DFT results

| crystal | symmetry | method | result | experiment |
|---|---|---|---|---|
| TlVMoO6 | P-1, triclinic | PBEsol | net spin moment 0.0 μB per atom | - |
| calcium zinc arsenate hydroxide | P2_12_12_1, orthorhombic | r2SCAN | net spin moment 0.0 μB per atom | - |
| Sc3Ti2Ge3 | P63/mcm | PBEsol | net spin moment 0.0 μB per atom | - |
| TlO2 | I4/mmm | r2SCAN | G 16 GPa; Young's modulus of elasticity 46 GPa | - |
| Co3Au3HgSn4 | C2/m, monoclinic | r2SCAN | density 11.96 g/cm^3; ΔE vs. competing phases 180 meV/atom; E_coh 3.34 eV per atom; density of states at the Fermi level 0.35 per eV per atom | - |
| PdSnTe3 | R-3m, rhombohedral | r2SCAN+rVV10 | G 21 GPa; Young's modulus of elasticity 53 GPa | - |
| TlAlW2O8 | P-3m1, trigonal | r2SCAN+rVV10 | density 6.24 g/cm^3; ΔE vs. competing phases 45 meV/atom; E_coh 6.17 eV per atom | - |
| Ti5TaC3 | C2/m | r2SCAN | formation enthalpy -0.7 eV per atom | - |
| Ac2Au(210) | Pnma, orthorhombic | r2SCAN | work function 2.9 eV | - |
| CmHf6TaO16 | P1, triclinic | r2SCAN | density 10.10 g/cm^3; ΔE vs. competing phases 43 meV/atom; E_coh 7.64 eV per atom | - |
| Bi6O8S | R-3, rhombohedral | DD-RSH-CAM with spin-orbit coupling | theoretical bandgap 3.1 eV | - |
| Be2SiC2 | P42/nmc | r2SCAN | density 2.84 g/cm^3; ΔE vs. competing phases 187 meV/atom; E_coh 5.61 eV per atom | - |
| NaBa2Sr2SiS4 | P-4 | r2SCAN | G 23 GPa; Young's modulus of elasticity 58 GPa | - |
| TiPd4Zn3(100) | P2_1, monoclinic | r2SCAN | work function 4.7 eV | - |
| Cs2RbAl2AsSe3 | Pnma | r2SCAN+rVV10 | net spin moment 0.0 μB per atom | - |
| Cd4Te3Se | P-43m | r2SCAN+rVV10 | cell volume per atom 33 Å^3/atom | - |
| CsRbAg2PdTe3 | P21/m | r2SCAN | B0 22 GPa | - |
| RbBiSe2 | P6_3/mmc, hexagonal | HSE06 | theoretical Eg (direct) 2.06 eV; theoretical Eg (with SOC) 1.15 eV | - |
| Ta3Co3GaSiAs | C222_1, orthorhombic | r2SCAN | r2SCAN high-frequency relative permittivity 18.60 | - |
| Ni2FeSbO6 | R3, rhombohedral | HSE06 | net spin moment 0.1 μB per atom | - |
| LiAlGeSiN4 | Pc, monoclinic | r2SCAN | density 3.88 g/cm^3; ΔE vs. competing phases 13 meV/atom; E_coh 5.17 eV per atom | - |
| Y6Ti17O43 | F-43m, cubic | HSE06 | theoretical bandgap 3.4 eV | - |
| NbS2Cl2 | C2/m, monoclinic | r2SCAN+D4 | cell volume per atom 22 Å^3/atom | volume 21.90 Å³/atom (diffraction) |
| Ni8In7SnO24 | R3, rhombohedral | r2SCAN | net spin moment 0.2 μB per atom | - |